PBE0 predicts that ordered GeS₀.₅Te₀.₅ in #8 has a theoretical minimum direct band gap of 1.650 eV. HSE predicts that Be₂ScN₂Cl in #187 has a theoretical minimum direct band gap of 2.262 eV. rev-vdW-DF2 predicts that GeBi₂Sb₂Te₇ in #164 (-4.5% uniaxial strain along [11-20]) (remark: doubtful: the gap is so narrow that the bands may be crossed or inverted) has a theoretical minimum direct band gap of 0.090 eV. GGA-PBE predicts that TiO₂ in #180 has a theoretical minimum direct band gap of 3.484 eV. Experimentally, TiO2 (anatase, I41/amd) has a smallest direct gap of 3.5 eV. HSE gives ordered Y₃Sc₀.₅Ga₀.₅N₄ in #10 a theoretical minimum direct band gap of 1.301 eV. GGA-PBE gives a sheet of Sc2Se2Te a theoretical minimum direct band gap of 1.105 eV. HSE06@PBE predicts that ordered Cd₀.₂Zn₀.₈S₀.₂Se₀.₈ in #44 has a theoretical minimum direct band gap of 2.034 eV. GW (G0W0 from PBE) predicts that ZrPCl in P-4m2 (at 1 GPa) has a theoretical minimum direct band gap of 1.362 eV. PBE+D3 predicts that Cs2PbF6 in Fm-3m (on the lattice of Cs2GeF6) has a theoretical minimum direct band gap of 3.287 eV. HSE gives ZrTi₂S₆ in #164 (on the lattice of ZrSn2S6) (remark: doubtful: the step to a band edge, which was taken from another method's bands, may not hold here) a theoretical minimum direct band gap of 1.185 eV. GW (G0W0 from PBE) predicts that NaBeSb in #194 (-2.4% biaxial strain in the (0001) plane, other dimensions held) has a theoretical minimum direct band gap of 2.129 eV. r²SCAN predicts that NaHSeO₄ in #14 has a theoretical minimum direct band gap of 4.426 eV. WC predicts that PbSnO₃ in #99 has a theoretical minimum direct band gap of 1.605 eV. In the lab, PbSnO3 (Fd-3m) shows a band gap of 2.8 eV (powder, UV-vis diffuse reflectance). HSE06@PBE predicts that PbSi₅N₈ in #6 (on the lattice of GeSi5N8) has a theoretical minimum direct band gap of 3.092 eV. r²SCAN gives InNbO₄ in #115 (at 2 GPa) a theoretical minimum direct band gap of 2.730 eV. SCAN gives LaBiAl₂O₆ in #123 a theoretical minimum direct band gap of 3.645 eV. HSE06@PBE predicts that ordered GaP₀.₈₇₅As₀.₁₂₅ in #146 (+1% biaxial strain in the (0001) plane) (remark: doubtful: the step to a band edge, which was taken from another method's bands, may not hold here) has a theoretical minimum direct band gap of 0.335 eV. GGA-PBEsol gives Hf₂N₂S in #194 (-3% biaxial strain in the (0001) plane) a theoretical minimum direct band gap of 2.165 eV. HSE06@PBE predicts that ordered Na₀.₅Li₀.₅NbO₃ in #146 (+4.5% shear strain between [0001] and [11-20]) has a theoretical minimum direct band gap of 5.989 eV. GW (G0W0 from PBE) predicts that InAlAsP in Pmm2 has a theoretical minimum direct band gap of 1.677 eV. HSE06@PBE gives ordered Sn₀.₂₅Si₀.₇₅O₂ in #5 a theoretical minimum direct band gap of 5.426 eV. HSE06@PBE gives Cs₂FCl in #166 (+2.4% biaxial strain in the (0001) plane, other dimensions held) a theoretical minimum direct band gap of 6.234 eV. HSE06@PBE predicts that GeCN2O in P21 (+2.25% shear strain between [100] and [010]) has a theoretical minimum direct band gap of 5.742 eV. GW (G0W0 from PBE) predicts that stishovite (SiO₂) (-1.5% uniaxial strain along [100]) has a theoretical minimum direct band gap of 8.002 eV. As measured, unstrained SiO2 (P42/mnm) has an optical gap of 8.75 eV (single crystal, 290 K, optical absorption threshold).